First-principles data

compound & symmetry & case & method & remark & result & observed \\
\hline
TiMo intermetallic & R$\bar{3}$m & - & optB88-vdW & - & electronic density of states near the Fermi level (within about 0.2 eV) 1.231 states/eV per atom; Fermi-surface average of v$_{F}$ 4.103 10⁵ m/s; energy relative to the Cmmm phase 238.8 meV per atom & - \\
ordered Ba$_{0.5}$Sr$_{0.5}$Al$_{4}$ & Cmmm & -0.8% uniaxial deformation along [100] & PBE & - & calculated E$_{g}$ 0.00 eV & - \\
GaCuSSe & Cc & under biaxial strain of -2.4% in the (100) plane & PBE & - & m$_{h}$* (harmonic average over directions) 0.222 m_e; energy relative to the unstrained structure 10.83 meV per atom; avg. in-plane stress (+ = tension) -3.443 GPa & - \\
gallium(III) arsenide & - & - & PBE & - & energy relative to the NiAs-type phase -352.8 meV per atom & - \\
scandium aluminum gallium oxide ScAlGa$_{6}$O$_{12}$ & P1 & under biaxial strain of +0.75% in the (001) plane & PBE & - & lattice constant a 6.256 Å; length of lattice vector b 6.435 Å; lattice parameter c 6.681 Å; D$_{calc}$ 5.059 g/cm³; mean distance to the closest neighbouring atom 1.885 Å; shortest center-to-vertex distance in the Ga coordination polyhedron 1.860 Å & - \\
lutetium oxysulfide & P$\bar{3}$m1 & - & PBE & - & low-frequency dielectric constant 14.1 & - \\
WSSe & - & 2D sheet & Stillinger-Weber (force field) & without LO-TO splitting & ω$_{max}$(Γ) 483 cm⁻¹ & - \\
rubidium aluminate & Fd$\bar{3}$m & with the lattice vectors of CsAlO$_{2}$ & r2SCAN & - & calculated smallest valence-to-conduction band gap at the same k-point 4.028 eV & - \\
B2 MgLa & Pm$\bar{3}$m & - & PET-OMAD-S (machine-learned potential) & - & V/N 30.0 Å3/atom & volume 31.17 Å³/atom (diffraction) \\
wurtzite zinc sulphide & P6$_{3}$mc & +2.4% (0001) biaxial strain, out-of-plane dimension fixed & Stillinger-Weber (force field) & - & energy relative to the unstrained structure 10.99 meV per atom; avg. in-plane stress (+ = tension) 3.609 GPa & - \\
cubic Li3Bi & Fm-3m & - & revPBE+D3(BJ) & - & frequency of the lowest Γ-point optical mode (negative values denote imaginary frequencies) 224.4 cm⁻¹ & - \\
CdCsAs$_{3}$O$_{6}$ & R3 & - & GW (G0W0 from PBE) & - & calculated E$_{g}$ 4.23 eV & - \\
ordered Cd$_{0.5}$Hg$_{0.5}$Te & Cm & - & PBEsol & - & calculated E$_{g}$ 0.00 eV & - \\
ordered Ga$_{0.75}$Al$_{0.25}$As$_{0.75}$Sb$_{0.25}$ & P3m1 & - & PBE+D3 & doubtful: it includes the strain energy of another functional's geometry & formation enthalpy -0.29 eV atom⁻¹ & - \\
zirconium molybdenum carbide Zr$_{3}$MoC$_{4}$ & C2/m & +4.5% uniaxial deformation along [001] & MACE-MPA-0 (machine-learned potential) & - & energy relative to the unstrained structure 29.43 meV per atom; axial stress under uniaxial loading (tensile positive) 16.14 GPa & - \\
potassium osmium sulfide KOs$_{2}$S$_{6}$ & Fd$\bar{3}$m & - & PBE & - & V/N 24.1 Å3/atom & - \\
beta-quartz silicon dioxide & - & under biaxial strain of +1.2% in the (10$\bar{1}$0) plane & rigid-ion Morse (force field) & - & V/N 14.0 Å3/atom & unstrained SiO2 (P6222): volume 13.23 Å³/atom (diffraction) \\
HfNb3N4 & P-6m2 & -0.75% biaxial strain in the (10-10) plane & PET-OMAD-S (machine-learned potential) & - & energy relative to the unstrained structure 1.974 meV per atom; avg. in-plane stress (+ = tension) -3.973 GPa & - \\
SnSi5N8 & R-3m & - & GFN1-xTB (tight binding) & - & m$_{h}$* (harmonic average over directions) 0.738 m_e; modulus of rigidity (Hill average) 173.6 GPa; polycrystalline Young's modulus (Hill) 416.0 GPa; elastic stiffness constant C$_{11}$ 449.7 GPa; elastic stiffness constant C$_{12}$ 100.0 GPa & - \\
T2-V$_{5}$B$_{2}$Si & - & - & LAK & - & electronic density of states near the Fermi level (within about 0.4 eV) 0.404 states/eV per atom & - \\
PbSi5N8 & R-3m & +1.5% biaxial strain in the (0001) plane, other dimensions held & GFN1-xTB (tight binding) & - & calculated smallest valence-to-conduction band gap at the same k-point 1.557 eV & - \\
titanium tantalum oxide TiTaO$_{4}$ & P$\bar{4}$2$_{1}$m & - & LDA & - & electronic density of states near the Fermi level (within about 0.4 eV) 0.541 states/eV per atom; spin polarisation of the electronic states near the Fermi level 42.77 %; largest on-site spin moment 0.647 μB & - \\
paraelectric lithium tantalate & - & - & PBE & doubtful: it includes the strain energy of another functional's geometry & formation enthalpy -2.78 eV atom⁻¹ & LiTaO3 (rhombohedral, R3c): formation enthalpy -1416 kJ/mol, or -2.935 eV/atom (powder, 298 K, oxide melt solution calorimetry with thermochemical cycle) \\
Mg2PI & R3m & - & PBEsol+D3(BJ) & doubtful & m$_{h}$* (harmonic average over directions) 0.434 m_e & - \\
gold bismuth tin oxide AuBiSn$_{2}$O$_{6}$ & Pmm2 & - & PBEsol & - & formation enthalpy -1.12 eV atom⁻¹ & - \\
Nb$_{2}$TaCN$_{2}$ & Imm2 & under biaxial strain of -3% in the (001) plane & r2SCAN & - & calculated E$_{g}$ 0.00 eV & - \\
SnPbF$_{2}$Cl$_{2}$ & P4mm & - & LDA & - & calculated E$_{g}$ 2.33 eV & - \\
niobium titanium vanadium oxide Nb$_{2}$TiVO$_{8}$ & Cm & - & CHGNet 0.3.0 (machine-learned potential) & - & frequency of the lowest Γ-point optical mode (negative values denote imaginary frequencies) 65.77 cm⁻¹ & - \\
copper bismuth fluoride CuBiF$_{4}$ & R$\bar{3}$m & 7.5 GPa & r2SCAN & - & V/N 12.9 Å3/atom & - \\
chromium manganese boride CrMnB$_{8}$ & C2/m & +2.4% uniaxial deformation along [100] & PBE & - & V/N 7.5 Å3/atom & - \\
SiPCl & P1 & +0.8% uniaxial deformation along [001] & PBEsol+D3(BJ) & doubtful & m$_{e}$* 0.94 m_e & - \\
silver copper oxide AgCuO & Cmme & - & LDA & - & V/N 14.0 Å3/atom & - \\